Task: estimate the PBE+D3(BJ) result for MnBi2Se2Te2 (R-3m).
Answer: max. atomic spin moment ms 4.270 μ_B

Task: estimate the LDA result for neutral Cu at an interstitial site (Cu_i) in Ge3N8Si3 (P-6) (28-atom cell, from the pure elements) (remark: doubtful: it includes the strain energy of another functional's geometry).
Answer: E_form 3.60 eV

Task: estimate the PBE result for TiW4 (R-3m).
Answer: cell length a 4.483 angstrom, cell length c 13.82 angstrom, density 16.22 g/cm^3, nearest-neighbor distance averaged over all atoms 2.731 angstrom and minimum distance between any two atoms 2.726 angstrom

Q: What does rev-vdW-DF2 give for GeMgO6Si2 (R3)?
A: The volume per atom is 11.7 Å^3/atom.

Task: estimate the PET-OMat-S (machine-learned potential) result for AlInSe4Tl2 (I-42m).
Answer: E_f -0.65 eV per atom

Task: estimate the MS2 result for a 2D slab of AsBr2ClSb2 (Pmn21) (2 layers) (remark: doubtful: the cells may differ in a second way, such as a distortion that only some of them made, so their differences needn't come from the stated change).
Answer: conduction band minimum below the vacuum level 4.39 eV

Task: estimate the HSEsol result for GaIn3O6 (R3).
Answer: theoretical bandgap energy 2.88 eV

Task: estimate the r2SCAN+D3(BJ) result for the neutral Ba vacancy (V_Ba) in Ba2O6SnTi (Fm-3m) (30-atom cell, from the pure elements) (remark: doubtful).
Answer: E_form 10.30 eV

Q: What does PW91 give for the D019 Fe3Ga(0001) surface (P63/mmc) (4.1 Å film)?
A: The theoretical bandgap energy is 0.00 eV.

Task: estimate the LAK result for InSc2AlO6 (Cm) (remark: doubtful).
Answer: harmonic average of the effective mass of holes over crystal directions 3.876 m_0

Task: estimate the LDA result for the (101) surface of Bi2O2Se (I4/mmm) (11.1 Å film).
Answer: conduction band minimum below the vacuum level 3.68 eV

Q: What does LDA give for Sb incorporated on the Se sublattice (Sb_Se) in Mg4P2Se (P4/mmm) (1 in 4)?
A: The ΔE_sub is 2.92 eV.

Task: estimate the PBEsol result for Au substituting for Cu (site 1 of 2) in Cu3Ag (P4/mmm) (under -2% of biaxial strain in the (001) plane, 4.17% Au).
Answer: cell length a 3.632 angstrom, cell length c 3.850 angstrom, ⟨d⟩ from the doped site to its 12 NNs 2.677 angstrom and ΔV/V (per-atom volumes) 1.206 %

Q: What does optB88-vdW give for SSeSn (Cm) (remark: doubtful: it includes the strain energy of another functional's geometry)?
A: The E_f is -0.44 eV per atom.

Task: estimate the PBE result for Sc incorporated on the Mg sublattice (Sc_Mg) in H6Mg2Os (Fm-3m) (1 in 16) (remark: doubtful).
Answer: total magnetization of the cell 0.335 μ_B and max. atomic spin moment ms 0.080 μ_B

Task: estimate the PBE result for neutral O at an interstitial site (O_i) in half-Heusler BiGdPt (24-atom cell) (remark: doubtful).
Answer: total magnetization of the cell 55.33 μ_B and max. atomic spin moment ms 6.930 μ_B

Q: What does HSE06@PBE give for the h-BN-type magnesium oxide(11-20) surface (5.2 Å film)?
A: The conduction band minimum below the vacuum level is 2.08 eV.
In experiments on MgO (Fm-3m), the electron affinity is 0.85 eV.

Q: What does PBE give for the Pb2STe(110) surface (P4/mmm) (12.6 Å film)?
A: The conduction band minimum below the vacuum level is 3.85 eV.

Task: estimate the PBE+D3(BJ) result for CdO2Zn (Cmmm).
Answer: volume per atom 14.8 Å^3/atom

Q: What does optB88-vdW give for a neutral S vacancy in Mo2SSeTe2 (P3m1) (24-atom cell) (remark: doubtful)?
A: The total magnetization of the cell is 0.243 μ_B and the max. atomic spin moment ms is 0.085 μ_B.

Q: What does PBEsol give for Ag substituting for Ru in RuIr (R-3m) (1 in 16)?
A: The ΔE_sub is 1.42 eV.

Task: estimate the LDA result for the wurtzite indium phosphide(10-10) surface (P63mc) (3.6 Å film).
Answer: IP 5.40 eV
When InP (F-43m) is measured, the ionisation energy is 5.7 eV (photoemission threshold).

Task: estimate the PET-OMAD-S (machine-learned potential) result for the Cd3S2Se(100) surface (Imm2) (8.4 Å film).
Answer: surface energy σ 0.38 J/m²

Q: What does r2SCAN+rVV10 give for the (101) surface of Ba3Sc2O6 (I4/mmm) (12.1 Å film)?
A: The IP is 4.40 eV.

Task: estimate the PET-OMat-S+D3(BJ) (machine-learned potential) result for Mg4Se3Te (Cm).
Answer: volume per atom 27.5 Å^3/atom

Task: estimate the HSE06@PBE result for a sheet of Sb2S3 (C2/m) (1 layer).
Answer: theoretical bandgap energy 1.97 eV
Experiment gives bulk Sb2S3 (orthorhombic stibnite, Pnma) a band gap of 1.7 eV (single crystal, optical absorption).

Task: estimate the PBE result for the (010) surface of InGaPAs (Cm) (6.2 Å film).
Answer: conduction band minimum below the vacuum level 4.56 eV

Task: estimate the optB88-vdW result for P incorporated on the C sublattice (P_C) (site 1 of 2) in C2Ge3Si5 (Cm) (1 in 6).
Answer: DOS within ~0.4 eV of EF 0.177 states/eV per atom

Q: What does PBEsol give for C6Ge5Si (P31m)?
A: The direction-averaged optical dielectric constant is 7.875, the mean long-wavelength refractive index is 2.806 and the refractive index difference ne − no is 0.058.

Task: estimate the PBE result for the neutral W vacancy (V_W) in α-tungsten trioxide (P4/nmm) (32-atom cell).
Answer: average outward breathing displacement of the defect's nearest neighbours -0.126 angstrom and maximum host-atom displacement Δr_max 0.864 angstrom

Task: estimate the PBE result for Ga5AsSb4 (Imm2) (remark: doubtful).
Answer: θD from elastic constants 259.1 K

Task: estimate the HSEsol result for neutral antisite Sn on the Bi sublattice (Sn_Bi) in a sheet of BiSbSnTe4 (28-atom cell).
Answer: theoretical largest energy gap near the Fermi level 0.657 eV and theoretical ε(lowest unoccupied) − ε(highest occupied) 0.000 eV